Cu2ZnSiSe4 (copper zinc silicon selenide) [Pmn21, No. 31] by r2SCAN → formation energy -0.49 eV/atom
ScAsS [P4/nmm, No. 129], neutral missing S atom (V_{S}), S-rich limit by r²SCAN+rVV10 → formation energy 2.98 eV
Ge3AsTe6 [P21/m] by r²SCAN+D4 → formation energy 0.04 eV/atom
ordered Cs0.25Na0.75Li3SiO4 [I4/m, No. 87] by r2SCAN → electronic permittivity by r2SCAN 2.61
TiZr2Pb3O9 [P3m1, No. 156] by r2SCAN → volume 13.9 Å³/atom
AsTe2 [C2, No. 5] by HSE06 → calculated least direct gap 0.29 eV
W2Nb3B6 [Cmmm, No. 65] by r2SCAN → formation energy -0.67 eV/atom
LaCO [C2/m, No. 12] by DD-r²SCANH with spin-orbit coupling → excess of the least direct gap over the band gap by DD-r2SCANH 0.00 eV
ordered InAs0.5P0.5 [P-4m2, No. 115] by r²SCAN+rVV10 → energy of the cheapest swap of two unlike atoms 3.22 eV
NiNb2P [P21/m, No. 11] by r2SCAN → shear modulus 118 GPa, Young's modulus 302 GPa
CsVO3 (cesium metavanadate) [Pbcm, No. 57] by HSE06 → calculated band gap 4.71 eV [measured: band gap = 3.1 eV (powder, 295 K, diffuse reflectance)]
CaPo [Fm-3m] by r²SCAN+rVV10 → shear modulus 24 GPa, Young's modulus 59 GPa
InYSe2 [R-3m, No. 166] by r²SCAN+rVV10 → volume 28.1 Å³/atom
Mg2BaP2 [P-3m1, No. 164] by HSE06 → magnetic moment 0.00 μB/atom
C14 MgCo2 [P63/mmc] by r2SCAN → density 5.97 g/cm³, energy above competing phases 24 meV/atom, cohesive energy 3.70 eV/atom, states at Fermi level 0.78 per eV per atom
ZnMoTeO6 [P21212] by r²SCAN+U, scaled to measurement → energy of Mn²⁺'s emission from r2SCAN+U 1.87 eV